Formula & Space group & System & Method & Remark & Result & experiment \\
\hline
monoclinic CrNiAs2Se6 & C2, no. 5 & P = 2 GPa & PBE & - & mean density of states in a window of roughly ±0.2 eV centred on E_F 0.283 states/eV per atom; near-E_F spin polarization -5.20 %; largest single-site spin moment (m_max) 2.409 μB & - \\
Rh2Co3Cu3Al8 & Pmm2 & +2.25% shear strain between [100] and [010] & PBEsol & - & theoretical band gap E_g 0.00 eV & - \\
trigonal Co2NiSi6 & P-3m1, no. 164 & ε_[0001] = -2.4%, uniaxial & PBE & - & mean density of states in a window of roughly ±0.2 eV centred on E_F 0.239 states/eV per atom; E_strain 6.381 meV atom⁻¹; longitudinal stress in uniaxial tension (+) or compression (−) -6.297 GPa & - \\
LiAgCl2 & P3m1 & - & PBE & - & lowest zone-center optical phonon frequency (negative if imaginary) 42.59 cm-1; average electronic part of the relative permittivity 3.028 & - \\
μ-Nb7Co6 & - & +1% (0001) biaxial strain & PBEsol & - & V/N 14.0 Å^3/atom & - \\
monoclinic SnGe & C2/m, no. 12 & - & LDA & doubtful & average Fermi velocity 8.909 10⁵ m/s & - \\
trigonal RhAgCu & P3m1, no. 156 & - & PW91 & doubtful: it includes the strain energy of another functional's geometry & formation energy 0.15 eV per atom & - \\
orthorhombic In3AlN2Sb2 & Pmm2, no. 25 & ε_[010] = -0.8%, uniaxial & PET-MAD-S 1.6 (machine-learned potential) & - & E_strain 0.256 meV atom⁻¹; longitudinal stress in uniaxial tension (+) or compression (−) -0.467 GPa & - \\
HfGeO4 & I41/a & - & PBE0@PBE & - & theoretical band gap E_g 7.03 eV & - \\
cubic Cu3Pt & Pm-3m, no. 221 & - & SevenNet-0 (machine-learned potential) & - & lowest zone-center optical phonon frequency (negative if imaginary) 113.1 cm-1 & - \\
rhombohedral SnCO4 & R-3m, no. 166 & - & PBEsol & - & formation energy -0.93 eV per atom & - \\
cubic WC & - & same cell size and shape as TaC & PBEsol & - & mean density of states in a window of roughly ±0.2 eV centred on E_F 0.584 states/eV per atom & - \\
tetragonal NaBiSn2O6 & P4mm, no. 99 & P = 1.5 GPa & PBE & doubtful & orientationally averaged effective hole mass (harmonic average) 1.956 m_0 & - \\
B2 YZn & - & - & PBE & - & V/N 23.0 Å^3/atom & volume 22.90 Å³/atom (diffraction) \\
SnGeHf2O6 & - & sheet, +1.5% biaxial strain in its plane & PBEsol & doubtful & electron affinity 2.78 eV & - \\
orthorhombic Ba2RuNbO6 & Pmmm, no. 47 & - & r²SCAN & doubtful: it includes the strain energy of another functional's geometry & formation energy -2.63 eV per atom & - \\